First-principles data

r2SCAN run on CsCl-type NdMg (remark: 4f moments left out) finished: magnetization M = 0.0 μB/atom
band alignment in G0W0 (on r²SCAN's bands) run on TlOBr (space group Pmmn), (001) surface finished: quasiparticle ionisation energy (IE) from G_0W_0 = 8.02 eV, electron affinity χ of the lowest-energy surface from G_0W_0 = 6.43 eV
r2SCAN run on SiO2: α-quartz with 2 O added, structure da75fe finished: net change in energy since the start = -3.76 eV
HSE06 run on sodalite-type Mg₄P₆N₁₂S finished: computed minimum direct energy gap = 6.44 eV
r2SCAN run on V3B5As (space group P-3m1), (0001) surface finished: electron work function = 5.4 eV
r2SCAN run on Na₃Sc₂O₄F (space group R-3m) finished: computed band gap = 4.7 eV
VASP (PBEsol with hybrid band edges) run on BP, doped with 10^18.65 cm⁻³ Be, grown at 1100 °C with anion share 1 finished: log10 hole carrier concentration (cm-3) = 18.37, log10 of the compensating charge concentration in cm⁻³ = 16.4, base-10 logarithm of the equilibrium solubility in cm⁻³ = 18.29, dopant supersaturation = 0.188 eV
r2SCAN run on CaYPd₆ (space group P4/mmm) finished: volume per atom = 17 A^3/atom
Our DFT code (r²SCAN) run on GaP doped to 10^15.6 cm⁻³ with magnesium, grown at 800 °C in 10^−1 bar of hydrogen with the anion chemical potential a fraction 0.5 of the way from the anion-poor to the anion-rich limit, and subsequently annealed at 475 °C (remark: an upper limit) finished: log10 of the compensating charge concentration in cm⁻³ = 12
r2SCAN run on rock-salt MgS (space group Fm-3m) finished: K0 = 80 GPa; vs experiment: bulk modulus = 78.9 GPa (powder, high-pressure equation of state)
HSE06 run on KCd₄P₃ (space group R-3m) finished: computed band gap = 0.6 eV
PBE run on Th₃Ga₂ (space group P4/mbm), (110)-oriented surface finished: γ_surf = 1.3 J/m^2
r2SCAN run on RbCu₆Sb₂ (space group R-3m) finished: magnetization M = 0.0 μB/atom
r2SCAN run on BaBr2·H2O (space group P21/m) finished: magnetization M = 0.0 μB/atom
r2SCAN run on CdGa₄Te₈ (space group P-42m) finished: formation energy = -0.3 eV/atom
VASP (PBEsol) run on WSe₂ with Ta impurities at 10^20.6 cm⁻³, grown at 950 °C under conditions corresponding to 0.8 on a scale from anion-poor (0) to anion-rich (1) finished: log10 hole carrier concentration (cm-3) = 20.60, acceptor binding energy = 0.0789 eV, dopant supersaturation = -0.232 eV
r2SCAN run on La₂Ru₂Ge (space group Immm) finished: calculated density = 8.45 g/cm³, energy relative to the most stable decomposition products = 121 meV atom⁻¹, cohesion energy = 5.29 eV/atom, N(EF) = 0.85 per eV per atom
HSE06 run on Ca₃H₂F₄ (space group P-3m1) finished: computed band gap = 6.5 eV
r2SCAN run on KLiZnO₂ (space group C2/m) finished: magnetization M = 0.0 μB/atom
VASP (PBEsol with hybrid band edges) run on silicon (dopant: gallium, concentration: 10^20.36 atoms/cm³, growth temperature: 1200 °C) finished: log10 hole carrier concentration (cm-3) = 20.36, dopant supersaturation = 0.194 eV
r2SCAN run on PbCl₂ (space group Fm-3m) finished: calculated density = 5.37 g/cm³, energy relative to the most stable decomposition products = 19 meV atom⁻¹, cohesion energy = 3.18 eV/atom; vs experiment: PbCl2 (Pnma): cohesive energy = 797.8 kJ/mol (standard enthalpy of atomisation at 298 K); PbCl2 (cotunnite, Pnma): density = 5.8 g/cm³
PBE run on LaRe₃B₂ (space group P6/mmm), (10-11)-oriented surface finished: γ_surf = 1.9 J/m^2
r2SCAN run on Na3WO4Cl (space group P21) finished: volume per atom = 17 A^3/atom; vs experiment: Na3WO4Cl (P4/nmm): volume = 16.83 Å³/atom (293 K, diffraction)
PBE run on antifluorite Rh₂P, (110)-oriented surface finished: electron work function = 4.8 eV
HSE06+D3 run on Na2Mg(CO3)2 (space group R-3) finished: computed band gap = 6.7 eV
VASP (PBE, half hole) run on oxygen-bridged silicon dimer capped with hydrogen on the left and fluorine on the right finished: Si 2p XPS shift of the right-hand atom = 1.91 eV
HSE06 run on Dy₂S₃ (space group Pnma) (remark: 4f levels left out) finished: computed band gap = 1.3 eV; vs experiment: band gap = 1.77 eV (orthorhombic)
HSE06 run on Rb2LiScCl6 (space group Fm-3m) finished: computed band gap = 5.3 eV
r²SCAN+rVV10 run on YInF₆ (space group R-3) finished: volume per atom = 15 A^3/atom
r²SCAN+rVV10 run on BeGa₂Br₄ (space group P2₁2₁2₁) finished: magnetization M = 0.0 μB/atom
HSE06 defect energies in mass-action equilibrium run on CuScO2, doped with 10^19.6 cm⁻³ Mg, grown at 350 °C with anion share 1 and copper share 0.5 finished: dopant supersaturation = 0.493 eV
GW (G0W0 from r²SCAN) run on α-LiAlO2 (space group R-3m) finished: computed band gap = 10.2 eV